Calculated properties

Calculations on rutile TiO2 (P42/mnm) ((001)-plane biaxial strain: -3%) with DFT-PBE (remark: without LO-TO splitting) yield a highest optical phonon frequency at Γ of 821 cm^-1. When unstrained TiO2 (rutile, P42/mnm) is measured, the highest zone-centre phonon is 826 cm⁻¹ (Raman).
Calculations on smithsonite (ZnCO3) (R-3c) (+1.6% biaxial strain in the (0001) plane) with DFT-PBEsol (remark: without LO-TO splitting) yield a highest optical phonon frequency at Γ of 1386 cm^-1. Measurements on unstrained ZnCO3 (R-3c) find a highest zone-centre phonon of 1408 cm⁻¹ (powder, Raman).